Calculated properties

Within PBE, Ga<sub>3</sub>Sb<sub>2</sub>As (P3m1, no. 156) (+1.5% biaxial strain in the (0001) plane, other dimensions held) is found to have an electronic density of states near the Fermi level (within about 0.2 eV) of 0.038 states/eV per atom.

Within SevenNet-0 (machine-learned potential), BaZnF4 (R-3m) is found to have an enthalpy of formation of -2.89 eV/atom.

TiSiN2O (Cc) was studied in r2SCAN, where its calculated E<sub>g</sub> equals 2.82 eV.

Within MACE-MPA-0 (machine-learned potential), ZrVC<sub>2</sub> (P4/mmm, no. 123) is found to have an elastic constant C<sub>44</sub> of 126.9 GPa, a Hill-averaged Poisson ratio of 0.243, a longitudinal wave speed c<sub>L</sub> in a polycrystal of 8.493 km s⁻¹, a speed of sound (shear waves, polycrystal) of 4.950 km s⁻¹ and an elastic Debye temperature θ<sub>D</sub> of 731.8 K.

B2 CoGa (Pm-3m) (+0.8% uniaxial strain along [111]) was studied in PBE, where its lowest zone-center optical phonon frequency (negative if imaginary) equals 219.5 1/cm.

TaNb<sub>5</sub>N<sub>6</sub> (P-6m2, no. 187) was studied in PET-OMat-S (machine-learned potential), where its cell volume per atom equals 10.9 Å3/atom.

BaAg<sub>2</sub>O<sub>2</sub> (I4<sub>1</sub>/amd, no. 141) (on the lattice of SrAg2O2) was studied in MACE-MPA-0 (machine-learned potential), where its lowest zone-center optical phonon frequency (negative if imaginary) equals -25.51 1/cm.

Within r2SCAN+D3(BJ)-ATM, HfZrO<sub>4</sub> (I-4m2, no. 119) (remark: without LO-TO splitting) is found to have a highest Γ-point phonon frequency of 641 1/cm.

Within SevenNet-l3i5+D3(BJ) (machine-learned potential), Ca<sub>2</sub>BrI<sub>3</sub> (P3m1, no. 156) is found to have an elastic constant C<sub>44</sub> of 4.37 GPa and a Hill-averaged Poisson ratio of 0.298.

simple cubic Sb (at 1.5 GPa) was studied in PET-OMAD-S (machine-learned potential), where its cell volume per atom equals 28.0 Å3/atom. In experiments on Sb (Pm-3m) at ambient pressure, the volume is 31.55 Å³/atom (diffraction).

WMoSe<sub>2</sub>Te<sub>2</sub> (P3m1, no. 156) was studied in PBE+D3(BJ), where its enthalpy of formation equals -0.38 eV/atom.

A sheet of PbI2 (-1% biaxial strain in its plane) was studied in PBEsol, where its valence band maximum below the vacuum level equals 6.27 eV.

AuLi (P6<sub>3</sub>/mmc, no. 194) (on the lattice of AuSn) was studied in PBEsol (remark: without LO-TO splitting), where its highest Γ-point phonon frequency equals 259 1/cm.

Within PBEsol, AlBN<sub>2</sub> (P3m1, no. 156) (+1.5% biaxial strain in the (0001) plane) is found to have an electron band mass of 0.89 m₀.

Within PBEsol, Ag<sub>2</sub>TaNbO<sub>6</sub> (R-3, no. 148) is found to have a D<sub>calc</sub> of 8.137 g cm⁻³, a mean NN distance of 2.064 Å, a cell length a of 5.473 Å, a lattice constant c of 13.82 Å and an average Ag-site bond length (3 nearest neighbors) of 2.359 Å.

GaSb (P4/mmm, no. 123) was studied in PBEsol, where its electronic density of states near the Fermi level (within about 0.2 eV) equals 0.415 states/eV per atom.

PbHgSSe (P4/mmm) (on the lattice of PbCdSSe) was studied in PBEsol, where its electronic density of states near the Fermi level (within about 0.2 eV) equals 0.252 states/eV per atom and its average Fermi velocity equals 6.709 10⁵ m/s.

GeSiC<sub>2</sub> (P-4m2, no. 115) was studied in B3LYP, where its calculated E<sub>g</sub> equals 3.06 eV.

RbLaZr<sub>2</sub>O<sub>6</sub> (Amm2, no. 38) was studied in PBE, where its enthalpy of formation equals -3.20 eV/atom.

Within r2SCAN+rVV10, GaN (P-6m2) is found to have a D<sub>calc</sub> of 5.290 g cm⁻³, a mean NN distance of 1.845 Å, a cell length a of 3.196 Å, a lattice constant c of 5.942 Å and an average Ga-site bond length (3 nearest neighbors) of 1.845 Å. Experiment gives GaN (hexagonal, P63mc) a density of 6.07 g/cm³.

AuCuSn<sub>2</sub> (P-3m1, no. 164) (-0.8% biaxial strain in the (0001) plane) was studied in PBE, where its electronic density of states near the Fermi level (within about 0.2 eV) equals 0.338 states/eV per atom, its average Fermi velocity equals 11.07 10⁵ m/s, its E<sub>strain</sub> equals 1.307 meV/atom and its mean biaxial stress (tension positive) equals -1.150 GPa.

NbWSe3Te (P3m1) (+2% biaxial strain in the (0001) plane, other dimensions held) was studied in rev-vdW-DF2, where its mean NN distance equals 2.625 Å, its d<sub>min</sub>(Te–first shell) equals 2.745 Å and its longest center-to-vertex distance in the Te coordination polyhedron equals 2.745 Å.

body-centered tetragonal ZnO (+3% biaxial strain in the (001) plane) was studied in PBEsol (remark: doubtful), where its static dielectric constant κ equals 10.6. Experimentally, unstrained ZnO (P63mc) has a static permittivity of 8.84 (300 K, for longitudinal acoustic mode).

CoCu (P-3m1, no. 164) was studied in MACE-MPA-0 (machine-learned potential), where its cell volume per atom equals 11.4 Å3/atom.

CaFe2O4 (I41/amd) was studied in PET-OMat-S (machine-learned potential) (remark: doubtful: it relaxed to a cell whose proportions differ from the given one's by over 8%; without LO-TO splitting), where its highest Γ-point phonon frequency equals 643 1/cm. When CaFe2O4 (Pnma) is measured, the highest zone-centre phonon is 661 cm⁻¹ (single crystal, 20 K, polarized Raman scattering).

Within MACE-MPA-0 (machine-learned potential), Ru<sub>3</sub>Ni (Pmmm, no. 47) (-1% biaxial strain in the (001) plane) is found to have a cell volume per atom of 13.1 Å3/atom.

Within PBE+D3(BJ), In<sub>2</sub>SeS (Pm, no. 6) (-2.4% biaxial strain in the (001) plane) is found to have an electron band mass of 0.13 m₀.

GaAlN<sub>2</sub> (P3m1, no. 156) was studied in PBE, where its calculated E<sub>g</sub> equals 2.88 eV.

BiSbSTe<sub>2</sub> (R3m, no. 160) (+1.2% biaxial strain in the (0001) plane) was studied in PBE+D3(BJ), where its calculated smallest valence-to-conduction band gap at the same k-point equals 0.440 eV.

Within LDA, a sheet of MoWTe4 (-0.75% biaxial strain in its plane) is found to have an electron affinity χ of 3.82 eV.

Within PBE, MgTiO3 (C2/c) (remark: without LO-TO splitting) is found to have a highest Γ-point phonon frequency of 851 1/cm. Measurements on MgTiO3 (R-3) find a highest zone-centre phonon of 714 cm⁻¹ (powder, 293 K, Raman spectroscopy).

delta-TiH<sub>2</sub> (Fm-3m, no. 225) (-1.2% uniaxial strain along [111]) was studied in LDA, where its lowest zone-center optical phonon frequency (negative if imaginary) equals 1162 1/cm.